First-principles data

[HSE06] ZnGaPS (P3m1): theoretical bandgap energy = 2.1 eV
[r2SCAN+rVV10] Rb2LiPO4 (Cmc21), (010) surface: surface energy = 0.3 J/m^2
[r2SCAN] RuCu2Zn5 (I4/mmm), interstitial H (remark: in a cell of 16 atoms): H binding energy (one added atom) = -0.43 eV, relaxation volume Ω_rel of an interstitial hydrogen atom = 3.5 Å³
[r2SCAN] Sr2RuNbO6 (I4/m): formation enthalpy = -2.7 eV atom⁻¹
[G₀W₀@r2SCAN (with r2SCAN's spin-orbit coupling added)] InAsSe3 (Cmc21): theoretical G0W0+SOC direct band gap = 1.67 eV, theoretical energy difference between the lowest direct and fundamental quasiparticle gaps (G₀W₀ including spin–orbit coupling) = 0.46 eV
[r2SCAN+rVV10] beta-TaON: depth of the hole polaron level = 0.70 eV, self-trapping energy E_ST of a hole = 0.065 eV
[HSE06] wurtzite-derived Mg2SbN3: HSE06 Fermi surface complexity factor for electrons = 1, HSE06 electron effective mass along the lightest direction = 0.22 m_0, maximum eigenvalue of the electron effective mass tensor at the HSE06 level = 0.28 m_0, smallest HSE06-calculated vertical energy difference between the electron band and the next band near the CB edge = 2.45 eV, assured n-type complexity factor calculated with the HSE06 hybrid functional = 1, assured HSE06 electron DOS effective mass = 0.25 m_0
[RPA, on RPBE's structures] In2SiTe(110) surface (I-42d), sites: 1: ΔE_ads of CO at the RPA level = -0.21 eV
[G0W0 with spin-orbit coupling] Lu2PdO4 (P21/c): theoretical bandgap energy = 3.4 eV
[r2SCAN+rVV10] Bi2In4S9 (P21/m): net magnetization = 0.0 μ_B/atom
[HSE06] scheelite-type PbWO4: formation enthalpy = -1.9 eV atom⁻¹ [observed: formation enthalpy -1121 kJ/mol (298 K, Kubaschewski's thermochemical tables)]
[PBE0] TbMg4O(BO3)3 (Cm): density ρ = 4.06 g/cm³, E_compound − E_competing phases = 51 meV atom⁻¹